Simulation summary

Calculations on a (101)-oriented Ta4VSi3 surface (I4/mcm) with DFT-r2SCAN yield a surface energy σ of 2.50 J/m2. Calculations on a (103)-oriented Fe4CoSi surface (P4/mmm) with DFT-r2SCAN yield a WF of 4.75 eV. Calculations on a (210)-oriented cadmium orthosilicate surface (Pnma) with r2SCAN+rVV10 yield an electron affinity E_ea calculated with a semilocal XC functional of 4.70 eV and a depth of the valence band maximum below the vacuum level in semilocal DFT of 6.96 eV. With r2SCAN+rVV10, we obtain for Ca9Sn3O2 (P-3m1) an elongation of the equilibrium morphology of 1, a flatness of the equilibrium crystal shape of 1, a percentage of total facet area from the dominant form in the equilibrium morphology of 36 %, a surface energy weighted by Wulff facet area fractions of 0.95 J/m2, a formation energy E_f of 5 nm NPs of -1.284 eV atom⁻¹ and an ECS sphericity of 0.95. Calculations on a (10-3)-oriented Ni9O10 surface (P-1) with r2SCAN+U+rVV10 yield an IP of 5.45 eV. Calculations on La6ZnSi2 (Immm) with DFT-r2SCAN yield a ΔH_f of -0.45 eV atom⁻¹. With rev-vdW-DF2, we obtain for BiSb2Te3 (P-3m1) a crystallographic density D_x of 6.95 g cm⁻³, a ΔE vs. competing phases of 2 meV per atom and a density of states at the Fermi level of 0.02 per eV per atom. With DFT-r2SCAN, we obtain for TbLu (P-6m2) an atomic volume of 31.3 Å3/atom. Calculations on Si3As4 (P-43m) with DFT-r2SCAN yield a ΔH_f of -0.05 eV atom⁻¹. With DFT-r2SCAN, we obtain for CaPd3O4 (Pm-3n) a theoretical band gap of 0.00 eV. Experiment gives it a band gap of 0.12 eV (NaPt3O4-type, optical spectroscopy). With r2SCAN0, we obtain for Ba7Sr8CrO16 (C2/m) (remark: the magnetic order is undecided) a highest magnetic moment on any atom of 3.27 Bohr magnetons, a saturation magnetization of 0.08 T and an energetic preference for ferromagnetism over the lowest-lying alternative ordering of 0.0 meV per magnetic atom. With DFT-r2SCAN, we obtain for V_Ta⁰ in TaNbW (Fmm2) a formation energy of a vacancy of the most electropositive element of 3.51 eV and a ΔM_tot per vacancy of 0.00 Bohr magnetons. Calculations on chalcopyrite BeSiAs2 with DFT-r2SCAN yield an effective hole mass m_h* along the direction of largest mass of 0.36 m0, an energy separation between the highest and second-highest valence bands at the VBM k-point of 0.02 eV, a minimum VB1–VB2 splitting over states near the VBM of 0.00 eV and a magnitude of the exchange splitting of the valence band edge of 0.00 eV. Calculations on Sn2(BF4)F3 (Pnma) with DD-RSH-CAM with spin-orbit coupling yield a theoretical band gap of 7.21 eV. With DFT-r2SCAN, we obtain for F_i in Ba2Hf3O8 (C2/m) a relaxation volume of one F interstitial of 7.2 Å^3 and a total magnetic moment of the cell with one extra F atom relative to the pristine cell of 1 Bohr magnetons. With r2SCAN+rVV10, we obtain for caesium hexafluorosilicate (Fm-3m) a minimum VB1–VB2 splitting over states near the VBM of 0.00 eV, a magnitude of the exchange splitting of the valence band edge of 0.00 eV and an energy separation between the highest and second-highest valence bands at the VBM k-point of 0.00 eV. With DFT-r2SCAN, we obtain for LuAuO2 (R-3m) a shear modulus of elasticity of 32 GPa and an elastic modulus (E) of 89 GPa. Calculations on a (11-1)-oriented CuTaO3 surface (C2/m) with DFT-r2SCAN yield a surface energy σ of 0.79 J/m2. With DFT-r2SCAN, we obtain for NbRuB (Pmma) a bulk modulus B of 288 GPa. With DFT-HSE06, we obtain for Bi6O8Se (R-3) an atomic volume of 20.3 Å3/atom. With DFT-r2SCAN, we obtain for CaFe2SiC (Cmcm) a shear modulus of elasticity of 66 GPa and an elastic modulus (E) of 167 GPa. With DFT-r2SCAN, we obtain for CuMn2F9 (P-3m1) a crystallographic density D_x of 3.51 g cm⁻³, a ΔE vs. competing phases of 22 meV per atom, an E_coh of 4.02 eV atom⁻¹ and a density of states at the Fermi level of 0.13 per eV per atom. Calculations on TlCu3Se2 (C2/m) with DFT-r2SCAN yield a net spin moment of 0.00 μ_B/atom. With the study of a defect in DD-RSH-CAM (with r2SCAN+rVV10's lattice and size correction), we obtain for interstitial H in As4Se3 (Pnma) an E_C − E_D (DD-RSH-CAM) of 1.30 eV, an acceptor charge transition level (CTL) of the defect above E_V in DD-RSH-CAM of 1.73 eV, a distance of the deepest charge transition level from the closer band edge, calculated with DD-RSH-CAM of 1.26 eV and an E_f(H_i⁺) at the VBM (DD-RSH-CAM, relative to H2 gas) of 0.45 eV. With r2SCAN+rVV10, we obtain for LiEu2Zn (P4/mmm) a highest magnetic moment on any atom of 6.94 Bohr magnetons, a saturation magnetization of 0.00 T, a Fermi-level spin polarization magnitude of 0.00 % and an energetic preference for ferromagnetism over the lowest-lying alternative ordering of -36 meV per magnetic atom. With DFT-HSE06, we obtain for Mg2SnGeP4 (I-4) a theoretical min. direct gap of 2.27 eV. Calculations on Tm7TiTa8C16 (P-1) with DFT-r2SCAN yield a bulk modulus B of 234 GPa. With DFT-r2SCAN, we obtain for BeGa2S4 (I-42m) a shear modulus of elasticity of 40 GPa and an elastic modulus (E) of 99 GPa. With DFT-r2SCAN, we obtain for a (101)-oriented Ti2Si surface (I4/mcm) a surface energy σ of 2.26 J/m2. Calculations on Ag2HgSiSe4 (I-42m) with DD-r2SCANH with spin-orbit coupling yield a theoretical band gap of 0.90 eV. With DFT-r2SCAN, we obtain for LaBi3Te6 (R3m) a bulk modulus B of 20 GPa. With DFT-r2SCAN, we obtain for BaGaN (P4/nmm) a ΔH_f of -0.59 eV atom⁻¹.